DFT results

| compound | space group | lab value | functional | result |
|---|---|---|---|---|
| Li2PtH4 | I4/mmm, tetragonal | - | DFT-LDA | calculated direct gap Eg,dir 2.196 eV |
| YAlO3 | R3m, rhombohedral | YAlO3 (Pnma): longitudinal speed of sound = 8.127 km/s (isotropic value from measured K); YAlO3 (perovskite structure, Pnma): transverse speed of sound = 4.57 km/s (polycrystal) | GGA-PBE | elastic stiffness constant C33 282.1 GPa; elastic stiffness constant C44 112.0 GPa; polycrystalline Poisson's ratio ν (Hill average) 0.303; longitudinal wave velocity of the polycrystalline aggregate 7.763 km s⁻¹; polycrystalline transverse sound velocity 4.127 km s⁻¹; Debye temperature from elastic constants 598.6 K |